Calculated properties

monoclinic Ni24Ge24C (space group No. 6), no spin; r2SCAN; average volume per atom: 13.3 Å3/atom
triclinic Be13Al2Si13P28 (space group No. 1); LAK; average volume per atom: 17.2 Å3/atom
Cu3Se2 (space group P-421m); r2SCAN; average volume per atom: 17.3 Å3/atom [experiment: volume 17.54 Å³/atom (diffraction)]
orthorhombic RbRuF4 (space group No. 38); r2SCAN; average volume per atom: 16.6 Å3/atom
monoclinic Al2SiO5 (space group No. 15); r²SCAN+rVV10; average volume per atom: 8.4 Å3/atom [experiment: Al2SiO5 (P-1): volume 9.17 Å³/atom (298 K, diffraction)]
orthorhombic Ba2ZnNiO5 (space group No. 26); r²SCAN+U; average volume per atom: 14.7 Å3/atom
cubic CrZn12 (space group No. 204), no spin; r2SCAN; average volume per atom: 14.6 Å3/atom
rhombohedral MoOs2Ir2 (space group No. 166); LDA; average volume per atom: 14.0 Å3/atom
triclinic Ca3Ge7Si5O27 (space group No. 1); HSE06; average volume per atom: 11.7 Å3/atom
monoclinic ScTi8N11 (space group No. 12); r2SCAN; average volume per atom: 10.5 Å3/atom
Mg10Sb2Te7 (space group Imm2); r²SCAN+rVV10; average volume per atom: 32.5 Å3/atom
monoclinic Cu2HgSiSe2S2 (space group No. 5); r²SCAN+rVV10; average volume per atom: 20.5 Å3/atom
B2AsP (space group Pca21); r²SCAN+rVV10; average volume per atom: 12.6 Å3/atom
triclinic Li2Cu2Mg2PH4Br9 (space group No. 1); r2SCAN; average volume per atom: 23.7 Å3/atom
TlGaO2 (space group P21/m); r2SCAN; average volume per atom: 16.0 Å3/atom
FeNi2Ir2 (space group R-3m); r2SCAN; average volume per atom: 12.6 Å3/atom
CeOsSi (space group P4/nmm); r2SCAN; average volume per atom: 20.4 Å3/atom [experiment: volume 20.02 Å³/atom (diffraction)]
hexagonal CaMgPCl (space group No. 186); HSE06; average volume per atom: 24.5 Å3/atom
N-Nb2O5; rev-vdW-DF2; average volume per atom: 14.2 Å3/atom [experiment: Nb2O5 (C2/c): volume 11.91 Å³/atom (diffraction)]
hexagonal Rb4Y3BiO8 (space group No. 194); r²SCAN+rVV10; average volume per atom: 17.2 Å3/atom
tetragonal NaYB4C4 (space group No. 97); HSE06; average volume per atom: 10.1 Å3/atom
orthorhombic LaYO3 (space group Pnma); r²SCAN+rVV10; average volume per atom: 15.1 Å3/atom
Ge3Si5 (space group Pmma); r²SCAN+rVV10; average volume per atom: 20.9 Å3/atom
tetragonal Ni13Pd4Zn2In5N4 (space group No. 123); r2SCAN; average volume per atom: 12.2 Å3/atom